Calculated properties

monoclinic copper cobalt palladium telluride (CuCo$_{4}$Pd$_{2}$Te$_{12}$) (Cm) | r2SCAN+rVV10 | density 8.01 g/cm³ | energy above competing phases 34 meV/atom | cohesive energy 3.52 eV/atom | states at Fermi level 0.46 per eV per atom
hexagonal yttrium chloride (YCl$_{3}$) (P6$_{3}$/mmc) | r2SCAN+D4 | volume 33 Å³/atom [measured: YCl3 (C2/m): volume 31.05 Å³/atom (diffraction)]
triclinic calcium nitride (Ca$_{3}$N$_{4}$) (P$\bar{1}$) | HSE06 | calculated band gap 1.1 eV
triclinic CaLa$_{7}$Ta$_{7}$SeO$_{32}$ (P1) | r2SCANh | volume 13 Å³/atom
Nb3WCrSiB2 (Fmm2) | LDA | shear modulus 171 GPa | Young's modulus 425 GPa
orthorhombic BaCd$_{4}$Al$_{12}$Se$_{9}$S$_{12}$ (Cmm2) | r2SCAN | electronic permittivity by r2SCAN 5.46
Ac2Pd5Au (P4/mmm) | r2SCAN | shear modulus 41 GPa | Young's modulus 110 GPa
monoclinic thallium bismuth titanium oxide (TlBiTiO$_{4}$) (P2$_{1}$/c) | r2SCAN | volume 15 Å³/atom
orthorhombic MnPO$_{4}$ (Cmcm) | r2SCAN+U | volume 11 Å³/atom
orthorhombic scandium molybdenum oxide (Sc$_{2}$Mo$_{3}$O$_{12}$) (Pbcn) | HSE06 | calculated band gap 5.2 eV
orthorhombic Ir-Pd-Pt-Cu compound IrPd$_{4}$Pt$_{19}$Cu$_{8}$ (Cmmm), slab: large | r2SCAN | adsorption energy of H2O by r2SCAN -0.53 eV | adsorption energy of NH3 by r2SCAN -1.23 eV | adsorption energy of H2O less that of NH3 by r2SCAN 0.70 eV
trigonal Mg-Rh-Sn compound MgRh$_{2}$Sn$_{2}$ (P$\bar{3}$m1) | r2SCAN | bulk modulus 124 GPa
β-GaS (P6$_{3}$/mmc), start: r²SCAN | G0W0 from r2SCAN | least direct gap by G0W0 from r2SCAN 2.95 eV | excess of the least direct gap over the band gap by G0W0 from r2SCAN 0.24 eV [measured: smallest direct gap 3.1 eV (hexagonal layered)]
orthorhombic calcium aluminum oxide (Ca$_{2}$Al$_{2}$O$_{5}$) (Pmna) | r2SCAN | magnetic moment 0.0 μB/atom
tetragonal V-W-Re-Al compound V$_{2}$WRe$_{4}$Al (I4/mmm), (101) slab | r2SCAN | work function 4.7 eV
rhombohedral Ti$_{5}$CN$_{4}$ (R$\bar{3}$m) | r2SCAN | shear modulus 205 GPa | Young's modulus 497 GPa [measured: Ti5CN4 (alloy, Fm-3m): Young's modulus 451 GPa (298 K, sound velocity)]